DFT results

WC run on AlBAs2 [P-4m2, #115], +2% isotropic strain within the (001) plane finished: calculated direct gap E_g,dir = 0.577 eV
HSE03 run on antifluorite Mg2Si, +3% uniaxial strain parallel to [001] finished: calculated direct gap E_g,dir = 2.227 eV; vs measured: unstrained Mg2Si (Fm-3m): smallest direct gap = 2.17 eV
HSEsol run on LiBSiO4 [I-4, #82], under 10 GPa pressure finished: calculated direct gap E_g,dir = 9.497 eV
HSE06 run on KScTe2 [R-3m, #166] finished: calculated direct gap E_g,dir = 2.243 eV
GW (G0W0@PBE) run on Ga2AlP3 [P3m1] finished: calculated direct gap E_g,dir = 2.786 eV
HSE06 run on tetragonal PbTiO3 [P4mm], at 4 GPa finished: calculated direct gap E_g,dir = 3.057 eV
GW (G0W0@PBE) run on ordered In0.75Al0.25N [P3m1, #156] finished: calculated direct gap E_g,dir = 0.715 eV
HSE06 run on BAs [Fmm2, #42] finished: calculated direct gap E_g,dir = 1.042 eV; vs measured: BAs (zinc blende, F-43m): smallest direct gap = 4.12 eV (300 K, spectroscopic ellipsometry)
HSE06@PBE run on BN [F-43m], +2.4% uniaxial strain along [001] finished: calculated direct gap E_g,dir = 10.39 eV; vs measured: BN (hexagonal (layered), P63/mmc): smallest direct gap = 6.42 eV (film, 300 K, photocurrent excitation spectroscopy)
PBE run on hexagonal diamond Si [P63/mmc, #194] finished: calculated direct gap E_g,dir = 0.995 eV; vs measured: Si (Fd-3m): smallest direct gap = 3.4 eV (300 K)
HSE06@PBE run on rorisite (CaFCl) [P4/nmm], +1.5% biaxial strain in the (001) plane finished: calculated direct gap E_g,dir = 7.341 eV
HSE06@PBE run on B1 LiCl, +3.6% biaxial strain in (001), no Poisson relaxation finished: calculated direct gap E_g,dir = 7.409 eV; vs measured: unstrained LiCl (NaCl structure, Fm-3m): band gap = 9.4 eV
HSE06@PBE run on SrBi2O6 [P-31m] finished: calculated direct gap E_g,dir = 2.890 eV
GFN1-xTB (tight binding) run on 2H-SiC [P63mc], +3% biaxial strain in the (10-10) plane finished: calculated direct gap E_g,dir = 3.951 eV; vs measured: unstrained SiC (cubic, F-43m): smallest direct gap = 6.0 eV (300 K)
GW (G0W0@PBE) run on hexagonal LiO [P63/mmc], at 4.5 GPa finished: calculated direct gap E_g,dir = 5.434 eV; vs measured: LiO (P63/mmc) at ambient pressure: optical gap = 3.0 eV (powder, 295 K, UV/Vis diffuse reflectance)
GW (G0W0@PBE) run on antifluorite Rb2Te [Fm-3m] finished: calculated direct gap E_g,dir = 3.633 eV
TPSS run on zincblende ZnSe finished: calculated direct gap E_g,dir = 1.457 eV; vs measured: band gap = 2.69 eV (bulk, UV-Vis absorption)
PBEsol run on ScAl2N3 [I-4m2, #119], [110] axis strained by -1.5%, remaining dimensions unchanged finished: calculated direct gap E_g,dir = 2.342 eV
HSE06@PBE run on B1 BaSe, under 1 GPa pressure finished: calculated direct gap E_g,dir = 2.889 eV; vs measured: BaSe (NaCl type, Fm-3m) at ambient pressure: smallest direct gap = 3.66 eV (single crystal, 2 K, direct gap at X point)
GW (G0W0@LDA) run on zincblende InP, [001] axis strained by +3%, remaining dimensions unchanged finished: calculated direct gap E_g,dir = 1.029 eV; vs measured: InP (F-43m): band gap = 1.3 eV (p-type)
r2SCAN run on Cs2AgAsBr6 [Fm-3m, #225] finished: calculated direct gap E_g,dir = 2.112 eV
HSE06+D3(BJ) run on wurtzite ZnO [P63mc], +2.4% biaxial strain in the (0001) plane finished: calculated direct gap E_g,dir = 2.513 eV; vs measured: unstrained ZnO (P63mc): band gap = 3.34 eV
GW (G0W0@PBE) run on α-quartz SiO2 finished: calculated direct gap E_g,dir = 9.186 eV; vs measured: SiO2 (P42/mnm): optical gap = 8.75 eV (single crystal, 290 K, optical absorption threshold)
HSE06@PBE run on vacancy-ordered double perovskite Rb2SnCl6 finished: calculated direct gap E_g,dir = 3.872 eV; vs measured: optical gap = 4.42 eV (powder, diffuse reflectance)